DFT results

## CoPt₃ (I4/mmm, tetragonal)
r2SCAN+rVV10 results
electronic density of states near the Fermi level (within about 0.2 eV): 1.017 states/eV per atom
average vF: 3.201 10⁵ m/s
spin polarization near the Fermi level: -29.71 %
largest on-site spin moment: 2.209 Bohr magnetons
observed: CoPt3 (Pm-3m): ordered moment = 1.64 μB (for Co, polarized neutron diffraction)

## (110) Au₇Ag₂In₂ surface (C2/m, monoclinic), 6.2 Å thick film
HISS results
remark: doubtful: the cells may differ in a second way, such as a distortion that only some of them made, so their differences needn't come from the stated change
electronic density of states near the Fermi level (within about 0.2 eV): 0.280 states/eV per atom